Calculated properties

| compound | symmetry | case | measured | method | remark | theoretical band gap Eg [eV] |
|---|---|---|---|---|---|---|
| ZrCuSn2 | P4/nmm | - | - | GGA-PBEsol | - | 0.00 |
| monoclinic Co2GeS2Se | No. 4 | (001) surface plane, 5.5 Å slab | - | GGA-PBEsol | - | 0.00 |
| tetragonal SnSiGe2 | No. 122 | (110) surface plane, H-passivated thin film, t = 4.2 Å | - | DFT-LDA | - | 2.06 |
| orthorhombic GaAl2Sb3 | No. 44 | (100) surface plane, 8.7 Å slab | - | HSE06@PBE | - | 1.21 |
| cubic strontium disilicide | - | (001) surface plane, 8.2 Å slab | bulk SrSi2 (P4132): band gap = 0.04 eV (infrared optical conductivity) | HSE06 hybrid DFT | - | 0.00 |
| monoclinic Co2Ni2GeSi3 | No. 6 | - | - | DFT-LDA | - | 0.00 |
| rhombohedral NiPt | No. 166 | (11-20) surface plane, 9.5 Å slab | bulk Pt0.5Ni0.5 (alloy, disordered fcc, Fm-3m): band gap = 0 eV (a metal, no gap) | GGA-PBE | - | 0.00 |
| orthorhombic HfSi4C5 | No. 44 | - | - | PBEsol0 | - | 2.26 |
| 2H-zinc sulfide | - | (11-20) surface plane, 11.3 Å slab | bulk ZnS (2H, P63mc): band gap = 3.91 eV (2 K, gap at Gamma) | HSE06@PBE | - | 3.79 |
| BN | P-6m2 | sheet, 3 layers | BN (P-6m2): optical gap = 5.83 eV (film, 1 layer, UV-vis absorption) | rev-vdW-DF2 | doubtful | 4.38 |
| monoclinic Cs4Si2As3P | No. 8 | - | - | HSE06@PBE | - | 1.84 |
| rhombohedral In2NSb | No. 160 | (11-20) surface plane, 3.9 Å slab | - | GGA-PBEsol | - | 0.96 |
| 3R-molybdenum ditelluride | - | - | MoTe2 (P63/mmc): band gap = 0.85 eV (ionic gate spectroscopy) | HSE06@PBE | - | 1.18 |
| Y2BiSbO7 | Imma | - | - | PW91 | - | 2.25 |
| monoclinic yttrium pyrogermanate | No. 12 | - | - | PBE0@PBE | - | 6.68 |
| trigonal AgCrTe2 | No. 164 | - | - | AM05 | - | 0.00 |
| SrBaH4 | P4/mmm | - | - | HSEsol | - | 1.37 |
| β-LiPb | Pm-3m | (110) surface, 9.9 Å film | - | PBE+D3 | - | 0.00 |
| tetragonal thallium gallium telluride | No. 140 | (100) surface plane, 12.5 Å slab | bulk TlGaTe2 (I4/mcm): band gap = 0.84 eV (thermal gap from electrical transport) | GGA-PBEsol | - | 0.53 |
| monoclinic CaPbF4 | No. 11 | (010) surface plane, 7.5 Å slab | - | GGA-PBE | - | 4.71 |
| tetragonal Sc3Ga2N5 | No. 139 | (110) surface plane, 8.8 Å slab | - | GGA-PBE | - | 0.74 |
| Ge2TeS | - | sheet | - | PBE0@PBE | - | 2.08 |
| rhombohedral AlGaMgO4 | No. 160 | (11-20) surface plane, 4.8 Å slab | - | HSEsol | - | 4.30 |
| tetragonal AlNi | No. 123 | - | AlNi (CsCl structure, Pm-3m): band gap = 0 eV (metallic, no gap) | DFT-LDA | doubtful | 0.00 |